First-principles data

Zr2CN (I4_1/amd, #141), using the Ti2CN cell parameters | r²SCAN | density of states within about 0.2 eV of the Fermi energy 0.187 states/eV per atom
BaCu2HfS4 (I222, #23) | PBEsol | lowest q = 0 optical phonon frequency ν_opt (minus sign if imaginary) -29.38 cm^-1 | average high-frequency dielectric constant 7.237 | static refractive index n(0) averaged over directions 2.690
RbTlPdF3Br (Pm, #6) | r2SCAN+SOC (remark: doubtful) | average electron effective mass 1.41 m_0
TlGeGaF6 (P3, #143) | r²SCAN | Voigt–Reuss–Hill shear modulus 11.41 GPa | polycrystalline Young's modulus (Hill) 29.00 GPa | second-order elastic constant C11 64.57 GPa | second-order elastic constant C12 33.27 GPa | second-order elastic constant C13 11.42 GPa
Cu3AsS4 (I-42m, #121) | SCAN+rVV10 (remark: doubtful: it includes the strain energy of another functional's geometry) | E_f -0.33 eV per atom [experiment: Cu3AsS4 (enargite, Pmn21): formation enthalpy = -179 kJ/mol, or -0.2319 eV/atom (298.15 K)]
GaSe (gallium monoselenide) (C2/m, #12), using the GaTe cell parameters | HLE17 | calculated minimum vertical band gap 1.161 eV [experiment: unstrained GaSe (ε, P-6m2): smallest direct gap = 2.13 eV (single crystal, 4.2 K, magneto-optical absorption)]
HfNb4 (R-3m), on the lattice of TiNb4 | HSE12 | calculated band gap 0.00 eV
CoPt (Pmma, #51) | HSE06 | volume 14.2 Å3/atom [experiment: CoPt (P4/mmm): volume = 13.34 Å³/atom (diffraction)]
AlScInN3 (P2/m, #10) | MACE-MPA-0 (machine-learned potential) | volume 11.1 Å3/atom
Mn4Co3Ni (P4/mmm, #123) | r²SCAN | E_f -0.20 eV per atom
SrMgZnGa2 (I-4m2, #119), at a pressure of 3 GPa | PET-OMat-S (machine-learned potential) | volume 21.2 Å3/atom
Sr3PBr3 (Pm-3m, #221) | r2SCAN+D3(BJ)-ATM | E_f -2.22 eV per atom
Ge4SSe2Te (P2/m, #10) | r²SCAN | density ρ 5.559 g/cm³ | nearest-neighbor distance averaged over all atoms 2.802 angstrom | lattice parameter a 6.928 angstrom | b-axis lattice constant 4.006 angstrom | unit-cell edge length c 6.941 angstrom | conventional-cell β 109.5 degrees
TaRh (P4/nmm, #129) | PBEsol | volume 15.8 Å3/atom
TiSiC2 (R3m, #160), at a pressure of 3 GPa | PBEsol | volumetric change -1.525 %
NiPdAu2In8 (I4/mmm, #139) | HSE06 | lowest q = 0 optical phonon frequency ν_opt (minus sign if imaginary) 61.56 cm^-1
YbCo2 (Fd-3m, #227), under biaxial strain of +3% in the (001) plane, other dimensions fixed | SevenNet-0 (machine-learned potential) (remark: without LO-TO splitting) | highest Γ-point phonon frequency 208 cm^-1
NbMoCN (R3m, #160) | optB86b-vdW | volume 10.9 Å3/atom
MgZr6Sn (P-6m2, #187) | MS-B86bl | E_f -0.21 eV per atom
Fr2Tl3InCl6 (Amm2) | optB88-vdW (remark: doubtful: it includes the strain energy of another functional's geometry) | E_f -1.44 eV per atom
MgZn4O5 (R3m, #160) | PBEsol | harmonic average of the effective mass of holes over crystal directions 0.546 m_0 | Voigt–Reuss–Hill shear modulus 40.69 GPa | polycrystalline Young's modulus (Hill) 111.3 GPa | second-order elastic constant C11 214.8 GPa | second-order elastic constant C12 112.4 GPa
MgCd2Hg2Te5 (R3m, #160) | BEEF-vdW (remark: doubtful: the gap is so narrow that the bands may be crossed or inverted) | calculated minimum vertical band gap 0.022 eV
Zr2AgAl (Pmm2), on the lattice of Zr2AgIn | PBEsol | calculated band gap 0.00 eV
InAl2AsPSb (C2) | revPBE0 | vt (polycrystal) 2.926 km s⁻¹ | Debye temperature derived from elastic moduli 327.3 K